Computed values

At the r2SCAN level, Li$_3$AgCl$_4$ (R3m) (remark: without LO-TO splitting) shows a highest zone-center phonon of 419 cm-1. According to PBEsol, Ir2GeSb (Pmc21) (remark: without LO-TO splitting) has a highest zone-center phonon of 272 cm-1. According to HSE06, β1-Cu$_3$Al (Fm$\bar{3}$m) (+1.5% [111] uniaxial strain, lateral dimensions fixed) (remark: without LO-TO splitting) has a highest zone-center phonon of 278 cm-1. At the HSE06 level, YNiB$_2$ (Amm2) (in the unit cell of YNiC$_2$) (remark: without LO-TO splitting) shows a highest zone-center phonon of 1159 cm-1. According to r2SCAN, Lu$_2$ScInO (P4/mmm) (in the unit cell of Y$_2$ScInO) (remark: without LO-TO splitting) has a highest zone-center phonon of 394 cm-1. According to PBEsol, SrPdAuSi2 (I-4m2) (+2.4% uniaxial strain along [110], other dimensions held) (remark: without LO-TO splitting) has a highest zone-center phonon of 335 cm-1. According to PET-MAD-S 1.6 (machine-learned potential), HfSnGe$_2$O$_8$ (Imm2) (remark: without LO-TO splitting) has a highest zone-center phonon of 846 cm-1. According to PET-OMAD-S (machine-learned potential), Cs$_3$TaO$_8$ (I$\bar{4}$2m) (remark: without LO-TO splitting) has a highest zone-center phonon of 882 cm-1. Experiment gives it a highest zone-centre phonon of 830 cm⁻¹ (powder, room-temperature Raman). According to r2SCAN, AgAuSn$_8$ (C222) (remark: without LO-TO splitting) has a highest zone-center phonon of 135 cm-1. At the PET-OMAD-S (machine-learned potential) level, InGa$_3$P$_2$As$_2$ (P3m1) (remark: without LO-TO splitting) shows a highest zone-center phonon of 354 cm-1. At the GFN1-xTB (tight binding) level, Ag7Sn (Fm-3m) (remark: without LO-TO splitting) shows a highest zone-center phonon of 188 cm-1. At the PBEsol level, Y$_2$NiAg (Amm2) (remark: without LO-TO splitting) shows a highest zone-center phonon of 188 cm-1. At the PBEsol level, CeSH (P63/mmc) (remark: without LO-TO splitting) shows a highest zone-center phonon of 1141 cm-1. At the SevenNet-l3i5 (machine-learned potential) level, Cu$_2$ZnSiS$_2$Se$_2$ (Fmm2) (at p = 4 GPa) (remark: without LO-TO splitting) shows a highest zone-center phonon of 463 cm-1. According to PBEsol, CsAgHfF6 (P312) (+6.75% shear strain between [1-100] and [11-20]) (remark: without LO-TO splitting) has a highest zone-center phonon of 566 cm-1. According to PBEsol, Cd$_2$Zn$_2$SeTe$_3$ (Cm) (remark: without LO-TO splitting) has a highest zone-center phonon of 185 cm-1. According to PBEsol, Ag2Ga2STe3 (C2) (at 1.5 GPa) (remark: without LO-TO splitting) has a highest zone-center phonon of 322 cm-1. At the PET-OMat-S (machine-learned potential) level, SnPbGe$_2$Si$_8$ (P1) (+2.4% equibiaxial strain in (010)) (remark: without LO-TO splitting) shows a highest zone-center phonon of 461 cm-1. According to r2SCAN, CsInTe$_2$ (I$\bar{4}$m2) (remark: without LO-TO splitting) has a highest zone-center phonon of 181 cm-1. According to PBEsol, K2CaSn2S4 (C2/m) (+3.6% biaxial strain in the (100) plane, other dimensions held) (remark: without LO-TO splitting) has a highest zone-center phonon of 301 cm-1. At the PBEsol level, MgSc$_2$Ta (Cmmm) (remark: without LO-TO splitting) shows a highest zone-center phonon of 219 cm-1. According to r2SCAN+D3(BJ), ClF (P21/c) (at 3 GPa) (remark: without LO-TO splitting) has a highest zone-center phonon of 687 cm-1. According to SevenNet-0 (machine-learned potential), Ge3Si3C2 (Pmm2) (remark: doubtful: it relaxed to a cell whose proportions differ from the given one's by over 8%; without LO-TO splitting) has a highest zone-center phonon of 684 cm-1. At the PBEsol level, D022 MoNi$_3$ (I4/mmm) (remark: without LO-TO splitting) shows a highest zone-center phonon of 264 cm-1. At the MACE-MPA-0 (machine-learned potential) level, SnZn3SSe3 (P3m1) (remark: without LO-TO splitting) shows a highest zone-center phonon of 256 cm-1. According to r2SCAN, ZrSiCSn (P3m1) (remark: without LO-TO splitting) has a highest zone-center phonon of 864 cm-1. According to r2SCAN, Cs$_2$HgTe (Fm$\bar{3}$m) (remark: without LO-TO splitting) has a highest zone-center phonon of 71 cm-1. At the PBEsol level, ScInN$_2$ (C2/m) (remark: without LO-TO splitting) shows a highest zone-center phonon of 584 cm-1. At the PBEsol level, Ba$_2$HgAuAs$_2$ (P$\bar{6}$m2) (remark: without LO-TO splitting) shows a highest zone-center phonon of 162 cm-1. At the r2SCAN level, CsCl-type RhZn (in the unit cell of RhAl) (remark: without LO-TO splitting) shows a highest zone-center phonon of 232 cm-1. According to PBEsol, MnCo$_2$Sn (Fm$\bar{3}$m) (applied [110]–[001] shear of +2.25%) (remark: without LO-TO splitting) has a highest zone-center phonon of 260 cm-1. According to r2SCAN, Sr$_2$Ag$_2$PAs (P$\bar{6}$m2) (remark: without LO-TO splitting) has a highest zone-center phonon of 215 cm-1.